DFT results

hcp Ag, -0.5% strain applied along the [0001] axis by DFT (PBEsol) => density of electronic states g(E) within roughly 0.2 eV on either side of the Fermi level 0.296 states/eV per atom
MgZnSe2 (P3m1) by SevenNet-0 (machine-learned potential) => mean atomic volume 25.3 Å3/atom
tetragonal CsAuBr3 perovskite by DFT (PBE) (remark: without LO-TO splitting) => highest-frequency Γ mode without LO–TO splitting 230 cm-1
PtSe2, sheet by DFT (LDA) => ionization energy 5.91 eV
Zn3MnO4 (Pm-3m) by DFT (PBEsol) => crystallographic density D_x 6.546 g/cm3, mean nearest-neighbour distance 2.154 angstrom, a 4.307 angstrom, ⟨d⟩ from the Zn site to its 6 NNs 2.154 angstrom
TiSiC2 (P6_3mc) by DFT (PBEsol) => mean atomic volume 11.6 Å3/atom
Sc2TaNbO8 (P2) by SevenNet-0 (machine-learned potential) (remark: without LO-TO splitting) => highest-frequency Γ mode without LO–TO splitting 782 cm-1
ZrSiC2 (P3m1), at 6 GPa by DFT (PBEsol) => a 3.257 angstrom, c lattice constant 38.73 angstrom, crystallographic density D_x 4.681 g/cm3, mean nearest-neighbour distance 1.964 angstrom, shortest Si nearest-neighbour distance 1.832 angstrom, largest Si–ligand distance in the first coordination shell 1.966 angstrom
NbTaMo2 (Fm-3m), at the lattice parameters of NbWMo2 by PET-OMat-S (machine-learned potential) => lowest Γ-point phonon frequency excluding acoustic modes (imaginary reported as negative) 187.9 cm-1
Bi2Te3, ultrathin sheet by DFT (PBE) => ionization energy 5.43 eV
Li2Mg4PtNi (R-3m) by DFT (PBE) => E_f -0.38 eV/atom
HfSi5C6 (P3m1) by DFT (PBEsol) => crystallographic density D_x 4.831 g/cm3, mean nearest-neighbour distance 1.908 angstrom, a 3.149 angstrom, c lattice constant 15.64 angstrom, ⟨d⟩ from the Hf site to its 4 NNs 2.093 angstrom
hexagonal close-packed Ti by MS2 => mean atomic volume 17.2 Å3/atom; vs experiment: volume 17.64 Å³/atom (diffraction)
PdNiGeSi (Pm), +0.8% strain applied along the [100] axis by DFT (r2SCAN) => mean atomic volume 14.0 Å3/atom
In2AlGaO6 (R3), (0001) in-plane biaxial strain of -3% by DFT (PBE) (remark: doubtful) => directionally averaged hole effective mass (harmonic mean) 2.083 m_0, ΔE vs. the undeformed cell 26.73 meV/atom
Ag2GaAlO4 (P-3m1) by MACE-MPA-0 (machine-learned potential) => isotropic shear modulus μ (Hill approximation) 61.74 GPa, aggregate Young's modulus Y (VRH) 162.6 GPa, stiffness matrix element C11 241.5 GPa, stiffness matrix element C12 86.51 GPa, stiffness matrix element C13 67.08 GPa, stiffness matrix element C33 439.3 GPa
GeSiO4 (F-43m) by PET-OMat-S (machine-learned potential) => longitudinal sound speed in the polycrystalline material 8.739 km/s, transverse sound velocity v_t of the polycrystalline aggregate 4.152 km/s, elastic Debye temperature θ_D 519.6 K
WMo3S8, ultrathin sheet, uniaxial Δa/a_0 = +4.5% at fixed transverse dimensions, with a the shortest lattice vector by DFT (PBE) => directionally averaged hole effective mass (harmonic mean) 1.769 m_0
YPdCd (F-43m) by DFT (PBE) (remark: doubtful) => density of electronic states g(E) within roughly 0.2 eV on either side of the Fermi level 0.583 states/eV per atom
WMoO6 (Fm-3m), +2.4% biaxial strain in (001), no Poisson relaxation by DFT (PBE) => ΔE vs. the undeformed cell 23.23 meV/atom, mean in-plane normal stress in the tension-positive convention 11.87 GPa
DyGd2Co7C2 (P6_3/mmc) by PBE+U => mean atomic volume 13.0 Å3/atom
cubic GaP, +2% [110] uniaxial strain, lateral dimensions fixed by DFT (PBEsol) (remark: without LO-TO splitting) => highest-frequency Γ mode without LO–TO splitting 352 cm-1; vs experiment: unstrained GaP (F-43m): highest zone-centre phonon 364.2 cm⁻¹ (far-infrared ellipsometry)
In6GaSb7 (R3m) by DFT (PBE) => E_f -0.12 eV/atom
TiHf2NbO8 (Cmm2) by rSCAN => magnetic moment per atom 0.08 μB/atom